{"compound": "Ag2CdSiSSe3", "space_group": "Cm, #8", "system": "biaxial ε∥ = +1%, (001) plane", "method": "HSE06", "volume [Å³ per atom]": 25.2}
{"compound": "Pb2Zn3S2Se3", "space_group": "R3m, #160", "method": "PET-OMAD-S (machine-learned potential)", "volume [Å³ per atom]": 25.9}
{"compound": "Sr2OPo", "space_group": "P4/nmm, #129", "method": "LDA", "volume [Å³ per atom]": 26.3}
{"compound": "Sn3SiGe4", "space_group": "Cm, #8", "system": "at p = 0.5 GPa", "method": "r2SCAN", "volume [Å³ per atom]": 26.8}
{"compound": "zirconium copper silicide (ZrCuSi)", "space_group": "P-6m2, #187", "method": "SCAN", "volume [Å³ per atom]": 15.8}
{"compound": "Nb-Ag-Au compound NbAgAu", "space_group": "P6_3/mmc, #194", "method": "MACE-MPA-0 (machine-learned potential)", "volume [Å³ per atom]": 17.4}
{"compound": "magnesium cadmium telluride (MgCd4Te5)", "space_group": "I-4m2, #119", "system": "biaxial ε∥ = -2%, (001) plane", "method": "AM05", "volume [Å³ per atom]": 34.5}
{"compound": "In3AlP2N2", "space_group": "Pmm2, #25", "method": "SOGGA", "volume [Å³ per atom]": 18.3}
{"compound": "rubidium calcium iridium hydride (RbCaIrH6)", "space_group": "F-43m, #216", "method": "LDA", "volume [Å³ per atom]": 12.0}
{"compound": "KHI2", "space_group": "I4/mcm, #140", "method": "SevenNet-0 (machine-learned potential)", "volume [Å³ per atom]": 38.9}
{"compound": "Mn2GaC MAX phase", "method": "MS1", "volume [Å³ per atom]": 11.2}
{"compound": "Au-Sn compound AuSn2", "space_group": "Pnnm, #58", "measured": "AuSn2 (Pbca): volume 23.72 Å³/atom (diffraction)", "method": "HISS+SOC", "volume [Å³ per atom]": 24.7}
{"compound": "AlBN2", "space_group": "P-4m2, #115", "system": "at p = 5 GPa", "method": "PBEsol", "volume [Å³ per atom]": 7.9}
{"compound": "indium gallium phosphide (InGa3P4)", "space_group": "Pm, #6", "system": "at p = 1.5 GPa", "method": "GFN1-xTB (tight binding)", "volume [Å³ per atom]": 22.7}
{"compound": "Zr-Ti-Mo-Li compound ZrTiMoLi", "space_group": "F-43m, #216", "method": "LDA", "volume [Å³ per atom]": 16.0}
{"compound": "Cs2Sn2Cl5I", "space_group": "Amm2, #38", "system": "biaxial ε∥ = -2%, (001) plane", "method": "MACE-MPA-0 (machine-learned potential)", "volume [Å³ per atom]": 37.7}